Simulation summary

formula & symmetry & case & method & remark & result & experiment \\
\hline
Ti2SiGe & C2/m & - & AM05 & - & formation energy from the elements -0.6 eV/atom & - \\
CuNb$_2$MoCo$_8$ & P$\bar{4}$m2 & - & rev-vdW-DF2 & doubtful: it includes the strain energy of another functional's geometry & formation energy from the elements -0.1 eV/atom & - \\
ordered Ga$_{0.5}$Al$_{0.5}$N & P3m1 & - & DFT-PBE & - & lattice constant a 3.172 Å; c lattice constant 15.42 Å; volumetric mass density 4.624 g/cm3; mean NN distance 1.924 Å & - \\
ordered Sn$_{0.5}$Ge$_{0.25}$Si$_{0.25}$O$_2$ & I$\bar{4}$ & - & MACE-MPA-0 (machine-learned potential) & - & lowest ω$_{opt}$(Γ) (< 0 if imaginary) 90.15 cm^-1 & - \\
BaCaHf2O6 & P4/mmm & - & DFT-PBEsol & - & calculated energy gap 3.5 eV & - \\
ordered In$_{0.25}$Ga$_{0.5}$Al$_{0.25}$As & Cm & on the lattice of InGa2AlP4 & DFT-PBE & - & hole eff. mass (directional harmonic avg.) 0.148 m0 & - \\
In2BrI & Cm & +2% biaxial strain in the (001) plane, other dimensions held & DFT (LDA) & - & mean NN distance 3.077 Å; distance from bromine to the closest atom in its first coordination shell 2.985 Å; maximum distance from Br to its first-shell neighbors 3.322 Å & - \\
Cu3TaTe4 & P-43m & - & DFT-PBEsol & - & volumetric mass density 7.266 g/cm3; mean NN distance 2.587 Å; lattice constant a 5.863 Å; mean bond length between the Te site and its 4 nearest neighbours 2.596 Å & a = 5.928 Å (powder, X-ray diffraction) \\